First-principles data

When NaRu2P4O14 (space group P-1) is calculated with DFT (r2SCAN), the calculated whole band gap of the insulating spin is 2.37 eV. When ordered Sr0.5Ca0.5O2 (space group C2/m) is calculated with DFT (r2SCAN), the bulk modulus is 79 GPa. When Hg2TlLiS4 (space group I-42m) is calculated with r2SCAN+rVV10, the hole mass (in the ab plane) is 0.74 m_e and the hole mass (along c) is 0.90 m_e. We ran DFT (r2SCAN) on Ga4ZnAg3Ba2 (space group P-4m2) and found that its field gradient Vzz (Ba) is 2.17 ×10²¹ V/m², its field gradient's asymmetry (Ba) is 0.55, its quadrupole coupling size (Ba) is 12.4 MHz, its highest NQR line (Ba) is 6.49 MHz, its field gradient Vzz (Zn) is 0.20 ×10²¹ V/m² and its field gradient's asymmetry (Zn) is 0.00. When NpCu3Rb2F12 (space group C2) is calculated with r2SCAN+U+rVV10, the field gradient Vzz (Rb) is -1.42 ×10²¹ V/m², the field gradient's asymmetry (Rb) is 0.08, the quadrupole coupling size (Rb) is 4.60 MHz and the highest NQR line (Rb) is 2.30 MHz. When Al5O8 (space group P6_3mc) is calculated with DFT (r2SCAN), the plasma frequency is 0.85 eV, the rms Fermi velocity is 0.84 ×10⁵ m/s, the resistivity times mean free path is 65.8 ×10⁻¹⁶ Ω m², the lowest plasma frequency is 0.60 eV, the highest plasma frequency is 0.95 eV and the resistivity times mean free path along best axis is 53.9 ×10⁻¹⁶ Ω m². We ran DFT (r2SCAN) on Al2ZnY (space group Cmcm) and found that its reflectance (450 nm) is 60 %, its reflectance (550 nm) is 58 %, its reflectance (633 nm) is 58 % and its reflectance (650 nm) is 58 %. We ran r2SCAN+rVV10 on C16H24Br2O8 (space group P-1) and found that its electrons per atom (filled shells, C 2p) is 2.7, its band centre from the valence band top (filled shells, C 2p) is -5.33 eV, its electrons per atom (filled shells, H 1s) is 0.7, its band centre from the valence band top (filled shells, H 1s) is -5.46 eV, its electrons per atom (filled shells, O 2p) is 4.6 and its band centre from the valence band top (filled shells, O 2p) is -4.70 eV. When Ir9CrV2 (space group P4/mmm) is calculated with DFT (r2SCAN), the mean Bader basin volume (V) is 8.4 Å³, the mean Bader basin volume (Cr) is 8.8 Å³ and the mean Bader basin volume (Ir) is 15.6 Å³. We ran r2SCAN+U on tetragonal bismuth ferrite and found that its mean Bader basin volume (Bi) is 18.7 Å³, its mean Bader basin volume (Fe) is 8.5 Å³ and its mean Bader basin volume (O) is 13.0 Å³. When LaNiPdGa (space group R3m) is calculated with DFT (r2SCAN), the electrons per atom (filled shells, Pd 4d) is 9.2, the band centre from the Fermi level (filled shells, Pd 4d) is -3.65 eV, the electrons per atom (filled shells, Ga 4s) is 1.2, the band centre from the Fermi level (filled shells, Ga 4s) is -7.02 eV, the electrons per atom (filled shells, Ga 4p) is 2.3 and the band centre from the Fermi level (filled shells, Ga 4p) is -2.85 eV. We ran r2SCAN+rVV10 on Ca2AsI (space group R-3m) and found that its field gradient Vzz (Ca) is 1.66 ×10²¹ V/m², its field gradient's asymmetry (Ca) is 0.00, its quadrupole coupling size (Ca) is 1.63 MHz, its highest NQR line (Ca) is 0.350 MHz, its field gradient Vzz (As) is 3.15 ×10²¹ V/m² and its field gradient's asymmetry (As) is 0.00. We ran DFT (r2SCAN) on Al2Ir2Y (space group P4/nmm) and found that its formation energy is -0.99 eV/atom. When Bi2GaLiK2 (space group Ibam) is calculated with r2SCAN+rVV10, the energy above hull is 0.0 meV/atom, the cohesive energy is 2.43 eV/atom, the density is 5.07 g/cm³ and the formation energy with spin-orbit coupling is -0.489 eV/atom. We ran r2SCAN+rVV10 on CuAsS (space group R-3m) and found that its formation energy is -0.14 eV/atom. When CuAsS (Pnma) is measured, the formation enthalpy is -64.11 kJ/mol (298 K, EMF with Cu+ solid electrolyte). When GaRuY2 (space group P4/mmm) is calculated with DFT (r2SCAN), the mean Bader basin volume (Y) is 15.5 Å³, the mean Bader basin volume (Ru) is 28.1 Å³ and the mean Bader basin volume (Ga) is 25.1 Å³. When ZnPd9Ta2 (space group P4/mmm) is calculated with DFT (r2SCAN), the interband ε2 (0.5 eV) is 14, the interband ε2 (0.75 eV) is 18, the interband ε2 (1 eV) is 25, the interband ε2 (1.25 eV) is 35, the interband ε2 (1.5 eV) is 45 and the interband ε2 (2 eV) is 41. When UFeSe3 (space group Cmcm) is calculated with DFT (r2SCAN), the bulk modulus is 76 GPa. We ran DFT (r2SCAN) on CaPdZn2Ge (space group Imm2) and found that its elastic constant (C44) is 26.1 GPa, its elastic constant (C55) is 24.7 GPa and its elastic constant (C66) is 19.7 GPa. We ran DFT (r2SCAN) on RuFe2ScC (space group P4/mmm) and found that its unscreened plasma energy of free electrons is 3.06 eV, its least unscreened plasma energy over polarisations is 2.27 eV, its lowest plasmon is 11.40 eV, its sunlight absorbed by an opaque piece is 49 %, its daylight through a 10 nm film is 26 % and its width of hyperbolic range is 0.00 eV. When InCu4Sc (space group F-43m) is calculated with DFT (r2SCAN), the mean Bader charge (Sc) is 1.57 e, the mean Bader charge (Cu) is -0.38 e and the mean Bader charge (In) is -0.07 e. We ran DFT (r2SCAN) on protactinium (space group I4/mmm) and found that its width of hyperbolic range is 0.00 eV and its mean interband ε2 from 800 to 2500 nm is 66. When NbTaScO6 (space group P4_2nm) is calculated with DFT (r2SCAN), the net magnetic moment is 0.00 μB/atom. When Cu2RhLa8 (space group C2/m) is calculated with DFT (r2SCAN), the formation energy is -0.20 eV/atom. When K5NpO8 (space group I-4) is calculated with hybrid DFT (HSE06), the calculated least direct gap is 2.77 eV, the calculated band gap with spin-orbit coupling is 2.45 eV and the calculated least direct gap with spin-orbit coupling is 2.45 eV. We ran r2SCAN+rVV10 on C14H18N2O3S (space group P-1) and found that its hole mass (at 3° from [111]) is 10 m_e. When Mn2As3 (space group C2/m) is calculated with hybrid DFT (HSE06), the calculated band gap is 0.00 eV. We ran DFT (r2SCAN) on Zn5Sc4Ba (space group P4/mmm) and found that its width of hyperbolic range is 0.00 eV and its mean interband ε2 from 800 to 2500 nm is 22. We ran r2SCAN+U on CaNiP2O7 (space group P-1) and found that its electron density of states mass is 21 m_e, its effective density of conduction states at 300 K is 2.5e+21 per cm³, its distance to the next conduction band of its spin is 0.05 eV, its hole mass is 16 m_e, its hole density of states mass is 11 m_e and its effective density of valence states at 300 K is 9.7e+20 per cm³. We ran DFT (r2SCAN) on Ga2Nb3TiC2 (space group P3m1) and found that its interband ε2 (0.5 eV) is 59, its interband ε2 (0.75 eV) is 34, its interband ε2 (1 eV) is 28, its interband ε2 (1.25 eV) is 27, its interband ε2 (1.5 eV) is 22 and its interband ε2 (2 eV) is 18. We ran DFT (r2SCAN) on Sc3Pd4Ge2Si2 (space group Immm) and found that its formation energy is -0.94 eV/atom. When Sc5CSe4 (space group I4/m) is calculated with DFT (r2SCAN), the mean Bader basin volume (Sc) is 11.1 Å³, the mean Bader basin volume (C) is 20.4 Å³ and the mean Bader basin volume (Se) is 28.7 Å³.